crystal, space group, case, method, remark, result, experiment
BiIn2Ca, "P4/mmm, No. 123", -, sX-LDA, doubtful, average v_F 7.762 10⁵ m/s, -
AlRuMo, "P-6m2, No. 187", -, MACE-MPA-0 (machine-learned potential), -, formation energy -0.2 eV per atom, -
Zr4P3O, "Cmmm, No. 65", sheared by +1.2% between the [001] and [010] axes, r2SCAN, -, density of states within about 0.2 eV of the Fermi energy 0.520 states/eV per atom; strain-induced change in total energy 0.404 meV/atom; tangential stress 0.637 GPa, -
Al4CuNi3, "P2/m, No. 10", -, r2SCAN, -, average Ni-site bond length (first coordination sphere) 2.596 Å, -
EuGe3, "P6_3/mmc, No. 194", -, r2SCAN, -, average volume per atom 22 Å3/atom, -
C6H10S2, "P2_1/c, No. 14", -, r2SCAN+D3(BJ), doubtful, electron effective mass 0.83 m_e, -
SnSi4C, "P3m1, No. 156", -, HSE06, doubtful: it includes the strain energy of another functional's geometry, formation energy 0.3 eV per atom, -
CoAlGe, Pnma, -, PBEsol, -, average volume per atom 14 Å3/atom, -
WTa2Si3C6, "P3m1, No. 156", -, PET-OMat-S (machine-learned potential), -, formation energy 0.0 eV per atom, -
Al3In2P5, "R3m, No. 160", +1.5% biaxial strain parallel to (10-10), GFN1-xTB (tight binding), -, strain-induced change in total energy 3.887 meV/atom; average in-plane stress (σ_xx + σ_yy)/2 (tensile > 0) 1.783 GPa, -
CrTi3CN, "Amm2, No. 38", -, MACE-MPA-0 (machine-learned potential), -, lowest Γ-point phonon frequency excluding acoustic modes (imaginary reported as negative) -40.96 cm-1, -
SnBe2GePAs3, "P1, No. 1", -, PBEsol, -, electron effective mass 0.31 m_e, -
SiO2, "Fd-3m, No. 227", +1.5% [111] uniaxial strain, MACE-MPA-0 (machine-learned potential), -, average volume per atom 17 Å3/atom, unstrained SiO2 (Fd-3m): volume 15.04 Å³/atom (diffraction)
Cu3CrLa2P4, "P-4m2, No. 115", -, PBEsol+DMFT, -, max. long-lived d moment (PM state) 4.004 μB; maximum equal-time d-shell moment 4.137 μB, -
GaFeTi, "I4mm, No. 107", -, PET-OMat-S (machine-learned potential), -, C44 65.85 GPa; VRH Poisson's ratio 0.345; polycrystalline P-wave velocity 5.171 km s⁻¹; polycrystalline transverse sound velocity 2.516 km s⁻¹; elastic-constant Debye temperature T_D 350.4 K, -
PdSBr, "C2/m, No. 12", -, MS2, doubtful: it includes the strain energy of another functional's geometry, formation energy -0.4 eV per atom, -